Calculated properties

| crystal | space group | case | functional | remark | result | observed |
|---|---|---|---|---|---|---|
| BaGe2Br6 | C2/m | on the lattice of PbGe2Br6 | HSE | - | computed smallest direct gap 3.337 eV | - |
| Cd4 Mg1 Se2 Te3 | R3m, no. 160 | - | HSE | - | computed smallest direct gap 1.200 eV | - |
| In2 S3 Se1 Zn1 | Cm, no. 8 | - | PBEsol+U | - | computed smallest direct gap 1.233 eV | - |
| Al2 Ga1 In1 N5 Sc1 | Cm, no. 8 | - | BLYP | - | computed smallest direct gap 2.179 eV | - |
| Al4 As1 N1 P2 | Pm, no. 6 | - | HSE | - | computed smallest direct gap 0.490 eV | - |
| MgSiO$_3$ post-perovskite | Cmcm, no. 63 | - | HSE | - | computed smallest direct gap 7.038 eV | MgSiO3 (enstatite, Pbca): band gap = 8.8 eV (300 K, normal-incidence specular reflectance) |
| In2Al5As4Sb3 | R3m | - | r2SCAN+D4 | doubtful: the gap is so narrow that the bands may be crossed or inverted | computed smallest direct gap 0.142 eV | - |
| Au1 Cs2 I1 | Cmcm, no. 63 | - | DD-r2SCANH | - | computed smallest direct gap 2.191 eV | - |
| F6 Ga1 Na1 Sn1 | P3, no. 143 | in the unit cell of InSnGaF$_6$ | ωB97X | - | computed smallest direct gap 10.40 eV | - |
| MgZnO2 | Pmn21 | - | DD-r2SCANH | - | computed smallest direct gap 4.727 eV | MgZnO2 (alloy, P63mc): band gap = 4.5 eV (film) |
| As1 Ba4 Bi1 O1 | I4mm, no. 107 | - | HSE | - | computed smallest direct gap 1.168 eV; hole mass (harmonic mean over directions) 0.299 m_e | - |
| Al3 B2 Sb5 | Imm2, no. 44 | - | DFT-LDA | - | computed smallest direct gap 0.336 eV | - |
| ordered HgBr$_{1.5}$I$_{0.5}$ | Cm, no. 8 | pressure: 2 GPa | rVV10 | - | computed smallest direct gap 0.965 eV | - |
| In2 N5 Sc2 Y1 | C2/m, no. 12 | - | HISS | - | computed smallest direct gap 3.167 eV | - |
| LaYCu2S4 | P-3m1 | +1.5% biaxial strain in the (11-20) plane | WC | - | computed smallest direct gap 1.962 eV | - |
| C1 Mg1 N2 | P6$_3$/mmc, no. 194 | [1-100]–[11-20] shear strain: +2.25% | r²SCAN | - | computed smallest direct gap 4.461 eV | - |
| C1 Ga2 O1 | I-42d, no. 122 | - | HSE | - | computed smallest direct gap 2.805 eV | - |
| Cu1 In1 Mg1 S4 Zn1 | I-4, no. 82 | [001]–[110] shear strain: +6.75% | r2SCAN+D4 | - | computed smallest direct gap 1.283 eV | - |
| Al1 B1 P2 | Pmn2$_1$, no. 31 | [100] axis strained uniaxially by +1.5% | LC-ωPBE | - | computed smallest direct gap 5.994 eV | - |
| Hg3 Mo1 N4 | Pmn2$_1$, no. 31 | - | HISS | - | computed smallest direct gap 1.790 eV; hole mass (harmonic mean over directions) 1.129 m_e | - |
| F6 Li2 Ti1 | Fm-3m, no. 225 | - | vdW-DF2 | - | computed smallest direct gap 4.548 eV | - |
| Al2 Ga1 P2 Sb1 | I-4m2, no. 119 | - | DD-RSH-CAM | - | computed smallest direct gap 1.733 eV | - |
| In4AlP4Sb | R3m | - | r2SCAN50 | - | computed smallest direct gap 2.195 eV | - |
| Ca2 I6 In1 K1 | R3, no. 146 | - | DD-r2SCANH | - | computed smallest direct gap 4.938 eV | - |